DFT results

Q: What does r2SCAN meta-GGA give for BaCu2Si (space group #194)?
A: The theoretical density is 5.720 g/cm3, the ⟨d_NN⟩ is 2.605 Å, the lattice parameter along the a axis is 4.169 Å, the cell parameter along the c axis is 11.28 Å and the mean Ba-site bond distance (CN = 14) is 3.526 Å.

Q: What does PET-OMat-S (machine-learned potential) give for MgHgSn2As3P (space group #1) (+0.75% biaxial strain in the (001) plane)?
A: The minimum optical phonon frequency ω_min at the Γ point (imaginary modes negative) is 38.65 cm⁻¹.

Task: estimate the OFR2 result for Ti4SnN2O (space group #187).
Answer: V/N 12 Å³/atom

Task: estimate the vdW-DF3-opt2 result for RbLiAg2Te2 (space group P-3m1).
Answer: E_f -0.6 eV/atom

Task: estimate the DFT-LDA result for Sn2GeSi (space group #187).
Answer: isotropic shear modulus μ (Hill approximation) 40.10 GPa, Young's modulus (Voigt–Reuss–Hill average) 98.60 GPa, C11 119.6 GPa, C12 36.35 GPa, C13 25.04 GPa and C33 134.8 GPa

Task: estimate the SevenNet-0 (machine-learned potential) result for Ir2ZnGe (space group #123).
Answer: minimum optical phonon frequency ω_min at the Γ point (imaginary modes negative) 66.81 cm⁻¹

Q: What does LC-ωPBE give for Ba2Cu2STeSe (space group #8) (remark: doubtful: it includes the strain energy of another functional's geometry)?
A: The energy of mixing ΔE_mix (reference states: Ba2Cu2SSe2 and Ba2Cu2STe2, both in space group C2/m) is 7.708 meV atom⁻¹.

Task: estimate the HSE06 hybrid DFT result for CaScAu2Ga2 (space group #164) (at 4 GPa).
Answer: N(E) within ~0.2 eV of E_F 0.327 states/eV per atom

Task: estimate the r2SCAN meta-GGA result for TiNbVW (space group F-43m) (remark: without LO-TO splitting).
Answer: highest phonon wavenumber at q = 0 (without LO–TO splitting) 237 cm⁻¹

Q: What does r2SCAN+SOC give for Zr2C (space group #162)?
A: The E_f is -0.7 eV/atom.

Q: What does rVV10 give for BaSn2I6 (space group #166)?
A: The hole eff. mass (directional harmonic avg.) is 1.737 m_e, the isotropic shear modulus μ (Hill approximation) is 6.72 GPa, the Young's modulus (Voigt–Reuss–Hill average) is 17.65 GPa, the C11 is 25.59 GPa and the C12 is 11.17 GPa.

Q: What does evGW0@r2SCAN give for CaSr2As2 (space group #164)?
A: The calculated lowest direct band-gap energy E_dir is 1.540 eV.

Measurements on unstrained MgTe (P63mc) find a volume of 32.42 Å³/atom (diffraction).
Task: estimate the r2SCAN+D3(BJ)-ATM result for NiAs-type MgTe (+1.5% biaxial strain in the (0001) plane).
Answer: V/N 26 Å³/atom

Task: estimate the mBJ result for Cu2In2S3Te (space group #5) (+3.6% shear strain between [100] and [010]).
Answer: calculated lowest direct band-gap energy E_dir 0.610 eV

Task: estimate the DFT (PBEsol) result for In2B6N5P3 (space group P3m1) (remark: without LO-TO splitting).
Answer: highest phonon wavenumber at q = 0 (without LO–TO splitting) 1066 cm⁻¹

Q: What does r2SCAN+rVV10 give for ZrPdSn (space group #216)?
A: The E_f is -0.9 eV/atom.